Calculated properties

| compound | symmetry | system | functional | remark | result | measured |
|---|---|---|---|---|---|---|
| cubic TiCoF<sub>6</sub> | No. 225 | - | GGA-PBEsol | not the ground state; doubtful: the run may have ended in a false, metastable or unconverged electronic or spin state | density of electronic states g(E) within roughly 0.2 eV on either side of the Fermi level 0.805 states/eV per atom | - |
| wolframite-type NbScO<sub>4</sub> | - | +2% (001) biaxial strain, out-of-plane dimension fixed | DFT-LDA | - | calculated electronic band gap 3.41 eV | unstrained NbScO4 (monoclinic wolframite-type, P2/c): band gap 4.8 eV (powder, UV-vis diffuse reflectance) |